Computed values

## tetragonal ordered Cd0.5Zn0.5O in P-4m2, +0.75% strain applied along the [100] axis
GGA-PBE results
cell volume per atom: 14.5 Å³ per atom

## cubic ordered Ga0.75Al0.25N in P-43m, biaxially strained by +1% in the (001) plane
GGA-PBEsol results
density ρ: 5.398 g/cm³
average nearest-neighbor distance: 1.921 angstrom
smallest first-neighbour distance of gallium: 1.953 angstrom
maximum first-shell Ga–neighbour separation r_max: 1.953 angstrom
(001) out-of-plane strain: -1.106 %

## tetragonal Fe4Ta5Si4 in I4/m
GGA-PBE results
length of lattice vector a: 10.04 angstrom
lattice parameter c: 3.573 angstrom

## Be2ZnF6 in C222, +0.8% biaxial strain in the (001) plane
HSE06@PBE results
computed electronic band gap: 8.40 eV

## trigonal Ga3InTeSe3 in P3m1
PBE+D3(BJ) results
cell volume per atom: 27.1 Å³ per atom

## orthorhombic NiCoFe2 in Pmmm
GGA-PBEsol results
length of lattice vector a: 2.481 angstrom
cell length b: 3.478 angstrom
lattice parameter c: 4.997 angstrom
density ρ: 8.831 g/cm³
average nearest-neighbor distance: 2.473 angstrom

## monoclinic Mn2Ge2Se3Te in Pm
rev-vdW-DF2 results
density ρ: 5.786 g/cm³
average nearest-neighbor distance: 2.679 angstrom
length of lattice vector a: 3.991 angstrom
cell length b: 3.955 angstrom
lattice parameter c: 11.27 angstrom
conventional unit cell angle β: 90.53 degrees

## wurtzite InN in P63mc, at 1.5 GPa
HSE results
computed electronic band gap: 0.78 eV
measured: InN (P63mc) at ambient pressure: band gap 0.7 eV (approximate)

## hexagonal AlGaIn2O6 in P-6m2, +1% strain applied along the [0001] axis
HSE06@PBE results
computed electronic band gap: 3.17 eV

## ZnTe in F-43m
MACE-MPA-0 (machine-learned potential) results
K0: 46 GPa
measured: bulk modulus 51 GPa

## tetragonal CeCsO2 in P4/mmm
DFT-LDA results
cell volume per atom: 21.2 Å³ per atom

## tetragonal ordered Cd0.2Zn0.8S in I-4m2
r²SCAN results
average electron effective mass: 0.19 m_e

## orthorhombic GaYPSb in Pmm2
GGA-PBEsol results
density ρ: 4.486 g/cm³
average nearest-neighbor distance: 2.534 angstrom
length of lattice vector a: 3.968 angstrom
cell length b: 4.357 angstrom
lattice parameter c: 6.667 angstrom
mean distance d_avg of the 4 nearest atoms from the Y site: 2.833 angstrom

## VMnFe4 in P-6m2
WC results
remark: doubtful: it includes the strain energy of another functional's geometry
E_f: 0.03 eV per atom

## orthorhombic TiZnH6 in Imma
GGA-PBE results
magnetic moment: 0.08 μB/atom

## Pt2BeSi in Fm-3m
GGA-PBE results
mean density of states in a window of roughly ±0.2 eV centred on EF: 0.447 states/eV per atom
average vF: 7.282 10⁵ m/s

## CuAu-type BiNa, at 1 GPa
CHGNet 0.3.0 (machine-learned potential) results
remark: without LO-TO splitting
highest-frequency Γ mode without LO–TO splitting: 122 cm⁻¹

## monoclinic Ga2Li2Se3S in Cm, biaxially strained by -1% in the (001) plane
GGA-PBEsol results
length of lattice vector a: 13.25 angstrom
cell length b: 3.889 angstrom
lattice parameter c: 6.841 angstrom
density ρ: 4.031 g/cm³
average nearest-neighbor distance: 2.347 angstrom
smallest first-neighbour distance of gallium: 2.272 angstrom

## monoclinic ordered Mg0.5Zn0.5O in Pm, +2.25% shear deformation between [001] and [010]
GGA-PBEsol results
remark: doubtful
harmonic mean of the directional hole effective masses: 0.776 m_e

## tetragonal MoTiSr2O6 in P4/mmm
GGA-PBE results
mean density of states in a window of roughly ±0.2 eV centred on EF: 0.264 states/eV per atom

## orthorhombic Mg2AgAu in Pmm2, in the unit cell of AuAgCd2
optB88-vdW results
computed electronic band gap: 0.00 eV

## ZrN in P63/mmc
r²SCAN results
remark: without LO-TO splitting
highest-frequency Γ mode without LO–TO splitting: 623 cm⁻¹

## hexagonal Mo3KTe3 in P63/m
DFT-LDA results
density ρ: 6.806 g/cm³
average nearest-neighbor distance: 2.819 angstrom
length of lattice vector a: 9.391 angstrom
lattice parameter c: 4.534 angstrom
mean distance d_avg of the 4 nearest atoms from the Te site: 2.823 angstrom
measured: a = 9.597 Å

## orthorhombic ordered NbAs0.5P0.5 in Imm2, -1% strain applied along the [100] axis
MACE-MPA-0 (machine-learned potential) results
frequency of the lowest Γ-point optical mode (negative values denote imaginary frequencies): 128.5 cm⁻¹

## rhombohedral TaSi4C5 in R3m
GGA-PBEsol results
cell volume per atom: 11.1 Å³ per atom

## rock-salt LaP in Fm-3m, biaxially strained by -1.2% in the (001) plane
PW91+SOC results
computed electronic band gap: 0.00 eV

## double perovskite CoFeSr2O6 in Fm-3m
SCAN results
magnetic moment: 0.57 μB/atom
measured: SrFe0.5Co0.5O3 (alloy, Pm-3m): saturation moment per atom 0.6 μB

## orthorhombic LiC in Immm, +1.5% strain applied along the [001] axis
GGA-PBE results
computed electronic band gap: 3.26 eV

## rhombohedral GeC in R-3m, at 1.5 GPa
PBE+D3(BJ) results
remark: doubtful
computed electronic band gap: 0.69 eV

## cubic AsAl3N4 in P-43m
MACE-MPA-0 (machine-learned potential) results
E_f: -0.72 eV per atom

## FeSi in P63/mmc, started as wurtzite
GGA-PBEsol results
mean density of states in a window of roughly ±0.2 eV centred on EF: 1.082 states/eV per atom
average vF: 2.674 10⁵ m/s
spin polarization ratio near the Fermi energy: -50.06 %
highest spin moment of any atom: 1.381 μ_B
structural energy difference relative to the P213 form: 859.2 meV atom⁻¹

## Hg4ZnS2Se3 in Imm2
GGA-PBEsol results
E_f: -0.29 eV per atom